crystal  symmetry  method  remark  result  measured
Mn2Os  Pnma, No. 62  DFT-r2SCAN  -  density 12.20 g/cc; cohesive energy per atom 4.92 eV atom⁻¹; DOS at the Fermi level 0.699 per eV per atom  -
lithium lutetium fluoride  I41/a, No. 88  an optimally tuned hybrid (PBE-based)  -  optimally tuned αSR 45.0 %; spread of the Wannier function used for tuning 0.58 Å²  -
Fr4Sn2S5  Cm, No. 8  DFT-r2SCAN  -  atomic volume 40.4 Å^3/atom  -
Mn3B  P6322, No. 182  DFT-r2SCAN  -  highest magnetic moment on any atom 3.08 Bohr magnetons; saturation magnetization 0.00 T; absolute spin polarisation at the Fermi level 0.0 %; energy change from FM to the most stable non-FM ordering -79 meV per magnetic atom  -
Sm2CoCrO6  P21/c, No. 14  DFT-r2SCAN  4f moments left out  highest magnetic moment on any atom 2.34 Bohr magnetons; saturation magnetization 0.32 T; energy change from FM to the most stable non-FM ordering 29 meV per magnetic atom  -
MgGa3  I4/mmm, No. 139  DFT-PBE  -  bulk modulus B0 48 GPa  -
NiVO3  C2/m, No. 12  DFT-r2SCAN  -  saturation magnetization 0.00 T; energy change from FM to the most stable non-FM ordering -18 meV per magnetic atom  -
Sc3Mn2Si3  Cmcm  DFT-r2SCAN  -  atomic volume 16.9 Å^3/atom  -
MgPaF6  I4/m  DFT-r2SCAN  the magnetic order is undecided  net spin moment 0.12 μB/atom  -
NpOsZn  R3m  DFT-PBE  -  calculated energy band gap 0.00 eV  -
Mn4Fe4Co7Si5  R3m  DFT-r2SCAN  -  net spin moment 1.21 μB/atom  -
Li2CoFe4O8  P1, No. 1  r²SCAN+U  -  E_form -1.70 eV atom⁻¹  -
mercuric bromide  Cmc21, No. 36  rev-vdW-DF2  -  net spin moment 0.00 μB/atom  -
Li2ThRe2O7  I4/mmm, No. 139  DFT-r2SCAN  -  calculated energy band gap 0.97 eV  -
AlO(OH)  Pmn21  r²SCAN0  -  atomic volume 6.9 Å^3/atom  volume = 7.05 Å³/atom (diffraction)
SrGdRu4P4  P4/mmm  DFT-r2SCAN  -  atomic volume 17.1 Å^3/atom  -